Within mBEEF, SrAu2In5 (C2/m, monoclinic) (remark: doubtful: it includes the strain energy of another functional's geometry) is found to have an E_f of -0.47 eV/atom.

Within r2SCAN, zinc-blende InSb (F-43m) (+3% biaxial strain in the (111) plane) is found to have an energy relative to the unstrained structure of 16.74 meV/atom and a mean in-plane stress (negative in compression) of 2.468 GPa.

Ba2ZrTiN4 (P4mm, tetragonal) was studied in HSE06, where its E_f equals -1.38 eV/atom.

LaRhAsF (P4/nmm) was studied in PBEsol+DMFT, where its largest long-lived d-shell local moment in the paramagnetic state equals 0.112 μ_B, its highest instantaneous on-site magnetic moment of the d electrons equals 1.216 μ_B and its effective mass enhancement equals 1.113.

Hg2Cd3S4Se (R3m) was studied in r2SCAN+D4 (remark: doubtful: the gap is so narrow that the bands may be inverted), where its hole effective mass (harmonic mean over directions) equals 0.162 m₀.

BaNa2Y (P4/mmm, tetragonal) was studied in rMS-RPBEl (remark: doubtful), where its ⟨vF⟩ equals 2.247 10⁵ m/s.

ZrSn2S5Se (P3m1, trigonal) (+1.6% biaxial strain in the (0001) plane, other dimensions held) was studied in SCAN+rVV10, where its mean in-plane stress (negative in compression) equals 2.526 GPa.

YCu5As (P4/mmm, tetragonal) was studied in LDA, where its theoretical bandgap energy equals 0.00 eV.

Experimentally, unstrained Ge (Fd-3m) has a volume of 22.64 Å³/atom (298 K, diffraction). hexagonal-diamond germanium (P6_3/mmc, hexagonal) (+2.4% biaxial strain in the (11-20) plane) was studied in Tersoff (force field), where its mean atomic volume equals 23.5 Å³ per atom.

Ge2BiSbSe5 (Cm, monoclinic) was studied in HSE06, where its me* equals 0.14 m₀.

Within PBEsol0, Ca4ZnCdAs4 (Cm, monoclinic) is found to have a theoretical bandgap energy of 2.21 eV.

Within PBEsol, CuAgCoBr4 (I-4, tetragonal) (-1.5% uniaxial strain along [110]) is found to have a frequency of the lowest Γ-point optical mode (negative values denote imaginary frequencies) of 35.06 cm-1.

Within MACE-MPA-0 (machine-learned potential), MgCd3SeS3 (Amm2) is found to have a θD from the mean sound velocity of 208.3 K.

Within MACE-MPA-0+D3(BJ) (machine-learned potential), Be2Hg4Te5Se (Cm, monoclinic) is found to have a VRH shear modulus G of 16.34 GPa, a polycrystalline Young's modulus (Hill) of 44.07 GPa, a highest Γ-point phonon frequency of the simulation cell of 463.7 cm-1, a mixing energy relative to BeHg2Te3 and BeHg2Se3 in the Cmc21 structure of 1.756 meV/atom, a Poisson's ratio from the Hill-averaged bulk and shear moduli of 0.348 and a longitudinal wave speed cL in a polycrystal of 3.090 km/s.

Within PET-MAD-S 1.6 (machine-learned potential), InGaBSb3 (Cc, monoclinic) is found to have a VRH shear modulus G of 36.74 GPa, a polycrystalline Young's modulus (Hill) of 90.96 GPa, a Poisson's ratio from the Hill-averaged bulk and shear moduli of 0.238, a Vickers hardness (empirical model) of 5.548 GPa, a longitudinal wave speed cL in a polycrystal of 4.252 km/s and a transverse wave speed cT in a polycrystalline solid of 2.494 km/s.

Within PBEsol, Na2CdSnCl6 (R3, rhombohedral) is found to have a me* of 0.74 m₀.

HgZn4Te5 (R3m, rhombohedral) was studied in HSE06, where its E_f equals -0.54 eV/atom.

BaCaMg4Sb2Bi2 (Cm) was studied in WC, where its theoretical bandgap energy equals 0.76 eV.

MnFe2Sn (Fm-3m) was studied in PBEsol (remark: not the ground state), where its elastic constant C12 equals 191.0 GPa, its elastic constant C44 equals 130.9 GPa, its maximum site-projected spin moment equals 2.753 μ_B and its Poisson's ratio from the Hill-averaged bulk and shear moduli equals 0.363.

BaCu2HfS4 (I222, orthorhombic) was studied in HSE06, where its theoretical bandgap energy equals 2.37 eV.

Within PET-OMAD-S (machine-learned potential), Mn2P (dimanganese phosphide) (I4/mcm, tetragonal) (remark: without LO-TO splitting) is found to have a highest phonon wavenumber at q = 0 (without LO–TO splitting) of 549 cm-1.

RbCrS2 (R3m, rhombohedral) (+2% biaxial strain in the (10-10) plane) was studied in PBEsol0, where its net magnetization equals 0.75 μ_B/atom.

Ca3YLu2Rh6 (Cmmm, orthorhombic) was studied in BEEF-vdW, where its density of states N(E) averaged over approximately EF ± 0.4 eV equals 0.381 states/eV per atom.

Within PBEsol, LiTaIrAl (F-43m, cubic) is found to have a me* of 0.32 m₀.